Simulation summary

| Crystal | Space group | System | experimental value | Method | Result |
|---|---|---|---|---|---|
| CsBrCl<sub>2</sub> | R-3m | - | - | DFT-PBEsol | lowest zone-center optical phonon frequency (negative if imaginary) 55.18 cm^-1; direction-averaged optical dielectric constant 3.443; directionally averaged long-wavelength refractive index 1.856; n<sub>e</sub> − n<sub>o</sub> 0.569 |
| Li4HF3 | Pm-3m | +1.5% shear strain between [110] and [001] | - | DFT-PBEsol | lowest zone-center optical phonon frequency (negative if imaginary) 233.9 cm^-1; direction-averaged optical dielectric constant 2.364; directionally averaged long-wavelength refractive index 1.538 |
| NbP | Pnma | - | - | hybrid DFT (HSE06) | lowest zone-center optical phonon frequency (negative if imaginary) 123.9 cm^-1 |
| Ti<sub>3</sub>Mg<sub>2</sub> | R-3m | - | - | DFT (r2SCAN) | lowest zone-center optical phonon frequency (negative if imaginary) 161.9 cm^-1 |
| cinnabar-type HgSe | - | - | - | rVV10 | lowest zone-center optical phonon frequency (negative if imaginary) 29.17 cm^-1 |
| RbMg<sub>4</sub>P<sub>2</sub>As | P4/mmm | +2.4% uniaxial strain parallel to [100] | - | DFT-PBEsol | lowest zone-center optical phonon frequency (negative if imaginary) 26.15 cm^-1 |
| Mg<sub>3</sub>BN<sub>3</sub> | P6<sub>3</sub>/mmc | -0.75% equibiaxial strain in (0001) | - | hybrid DFT (HSE06) | lowest zone-center optical phonon frequency (negative if imaginary) 54.71 cm^-1 |
| Be3ZnSe4 | P-43m | at 10 GPa | - | DFT (r2SCAN) | lowest zone-center optical phonon frequency (negative if imaginary) 102.1 cm^-1; direction-averaged optical dielectric constant 5.910; directionally averaged long-wavelength refractive index 2.431; n<sub>e</sub> − n<sub>o</sub> 0.000 |
| Ta<sub>2</sub>NbW<sub>5</sub> | P-4m2 | - | - | SevenNet-l3i5 (machine-learned potential) | lowest zone-center optical phonon frequency (negative if imaginary) 103.1 cm^-1 |
| BaCd<sub>2</sub>PtSi | I4mm | - | - | PET-OMAD-S (machine-learned potential) | lowest zone-center optical phonon frequency (negative if imaginary) 76.33 cm^-1 |
| wolframite-type MgWO<sub>4</sub> | P2/c | +3.38% shear deformation between [100] and [010] | unstrained MgWO4 (P2/c): refractive index 2.016 (at 1064 nm, middle principal value, prisms) | DFT-PBEsol | lowest zone-center optical phonon frequency (negative if imaginary) 98.17 cm^-1; direction-averaged optical dielectric constant 4.407; directionally averaged long-wavelength refractive index 2.099 |
| CaC<sub>2</sub>N<sub>2</sub>Se<sub>2</sub> | C2/c | - | - | DFT-PBEsol | lowest zone-center optical phonon frequency (negative if imaginary) 41.89 cm^-1; direction-averaged optical dielectric constant 4.296; directionally averaged long-wavelength refractive index 2.073 |
| Ir<sub>7</sub>Rh | Fm-3m | - | - | GFN1-xTB (tight binding) | lowest zone-center optical phonon frequency (negative if imaginary) 88.60 cm^-1 |
| Ti6IrBi | Pm-3 | - | - | DFT-PBEsol | lowest zone-center optical phonon frequency (negative if imaginary) 95.76 cm^-1 |
| Sr<sub>2</sub>Bi<sub>2</sub>O<sub>7</sub> | Imma | -2.4% uniaxial strain parallel to [001] | - | CHGNet 0.3.0 (machine-learned potential) | lowest zone-center optical phonon frequency (negative if imaginary) -62.05 cm^-1 |
| YCu2Al3 | P6/mmm | - | - | DFT-PBEsol | lowest zone-center optical phonon frequency (negative if imaginary) 123.1 cm^-1; phonon-limited basal-plane resistivity at 300 K 17.73 μΩ cm; phonon-induced electrical resistivity in the c direction at 300 K 16.37 μΩ cm; electron-phonon coupling strength λ 0.312; 300 K electron mean free path 12.01 nm |
| HgCd<sub>4</sub>SeTe<sub>4</sub> | R3m | +1.5% equibiaxial strain in (0001) | - | DFT (r2SCAN) | lowest zone-center optical phonon frequency (negative if imaginary) 18.18 cm^-1 |
| D019 WCo<sub>3</sub> | P6<sub>3</sub>/mmc | -3% strain along [0001], no Poisson relaxation | - | PET-OMat-S (machine-learned potential) | lowest zone-center optical phonon frequency (negative if imaginary) 111.0 cm^-1 |
| Ti4Ru3Cu | Pmmm | - | - | PET-OMat-S (machine-learned potential) | lowest zone-center optical phonon frequency (negative if imaginary) 75.79 cm^-1 |
| V<sub>2</sub>Sn | I4/mmm | -1% equibiaxial strain in (100) | - | DFT (r2SCAN) | lowest zone-center optical phonon frequency (negative if imaginary) 185.8 cm^-1 |
| PdSnBi<sub>2</sub> | Cmmm | keeping the PdSnSb<sub>2</sub> lattice | - | hybrid DFT (HSE06) | lowest zone-center optical phonon frequency (negative if imaginary) 30.77 cm^-1 |
| Zr<sub>5</sub>Co | P4/mmm | - | - | PET-OMat-S (machine-learned potential) | lowest zone-center optical phonon frequency (negative if imaginary) 51.00 cm^-1 |
| Au<sub>3</sub>Ag<sub>2</sub>In | P-6m2 | +1.5% shear deformation between [11-20] and [0001] | - | DFT (r2SCAN) | lowest zone-center optical phonon frequency (negative if imaginary) 29.16 cm^-1 |
| ordered In₀.₅Ga₀.₅AlO₃ | R3̄ | uniaxial strain ∥ [0001]: -0.5% | - | DFT (r2SCAN) | lowest zone-center optical phonon frequency (negative if imaginary) 125.1 cm^-1; direction-averaged lattice contribution to the thermal conductivity at 300 K 9.372 W/mK; phonon thermal conductivity perpendicular to the c-axis at 300 K 10.29 W/mK; κ<sub>L</sub>,c(300 K) 7.536 W/mK; isotopically pure lattice thermal conductivity κ<sub>pure</sub> at 300 K, averaged over x, y and z 9.389 W/mK |
| Ni<sub>3</sub>Sb | I4/mmm | - | - | DFT-PBEsol | lowest zone-center optical phonon frequency (negative if imaginary) 155.0 cm^-1; phonon-limited basal-plane resistivity at 300 K 15.09 μΩ cm; phonon-induced electrical resistivity in the c direction at 300 K 10.84 μΩ cm; electron-phonon coupling strength λ 0.263; 300 K electron mean free path 6.342 nm |
| Nb<sub>2</sub>FePtSn<sub>2</sub> | I-42d | -3% equibiaxial strain in (100) | - | DFT (r2SCAN) | lowest zone-center optical phonon frequency (negative if imaginary) 101.5 cm^-1 |
| InAlAsBi | P222<sub>1</sub> | - | - | DFT-PBEsol | lowest zone-center optical phonon frequency (negative if imaginary) 27.08 cm^-1 |
| cubic BAs | F-43m | -0.8% uniaxial strain along [110] | - | PET-OMat-S (machine-learned potential) | lowest zone-center optical phonon frequency (negative if imaginary) 687.5 cm^-1 |
| BaAsH | R3m | - | - | DFT-PBEsol | lowest zone-center optical phonon frequency (negative if imaginary) 101.2 cm^-1 |
| CoPtNi | Imm2 | - | - | hybrid DFT (HSE06) | lowest zone-center optical phonon frequency (negative if imaginary) 120.2 cm^-1 |
| Ti5MoCo4 | P4/mmm | -1.5% biaxial strain in the (110) plane | - | DFT (r2SCAN) | lowest zone-center optical phonon frequency (negative if imaginary) 58.90 cm^-1 |
| CuAlSe<sub>2</sub> | P6<sub>3</sub>/mmc | - | - | DFT-PBEsol | lowest zone-center optical phonon frequency (negative if imaginary) 10.64 cm^-1 |